Lattice constant a, by material and method

RuBi4I2 (I4/m): lab: 11.839 Å | calculated: HSE06+D3 11.92 Å
perovskite KMgH3: lab: 4.028 Å (293 K, X-ray powder diffraction); 4.025 Å (perovskite); 4.01 Å (perovskite); 4.01 Å (20 K, low-temperature X-ray powder diffraction) | calculated: DFT-r2SCAN 3.985 Å; DFT-PBEsol 3.969 Å
Zr2Co (I4/mcm): lab: 6.36 Å (polycrystal, powder XRD); 6.358 Å (293 K, neutron powder diffraction); 6.36 Å (303 K, powder XRD); 6.363 Å (CuAl2 type, single crystal, single-crystal X-ray diffraction) | calculated: revPBE+D3 6.249 Å; vdW-DF2 6.43 Å; r2SCAN+D3 6.284 Å; PBE0 6.35 Å; DFT-PBE 6.329 Å; DFT-r2SCAN 6.296 Å; DFT-HSE06 6.346 Å; DFT (LDA) 6.206 Å
LaCoGe (P4/nmm): lab: 4.194 Å (diffraction) | calculated: DFT-PBEsol 4.124 Å; DFT-r2SCAN 4.337 Å
BeTe (F-43m): lab: 5.59 Å (zincblende); 5.626 Å (sphalerite, 298 K); 5.622 Å; 5.61 Å (sphalerite) | calculated: PBE0 5.634 Å; DFT-HSE06 5.63 Å; PBE+D3 5.582 Å; r2SCANh 5.648 Å; DFT (LDA) 5.556 Å; DFT-r2SCAN 5.663 Å; vdW-DF-cx 5.639 Å; DFT-PBEsol 5.61 Å
Cs2TiGe3O9 (P63/m): lab: 7.191 Å (diffraction) | calculated: DFT-PBE 7.318 Å
A15 V3Pb: lab: 4.937 Å (A15) | calculated: DFT-PBE 5.02 Å; DFT-r2SCAN 4.991 Å
cubic Laves phase PuRu2: lab: 7.474 Å (C15 Cu2Mg type) | calculated: DFT-PBEsol 7.394 Å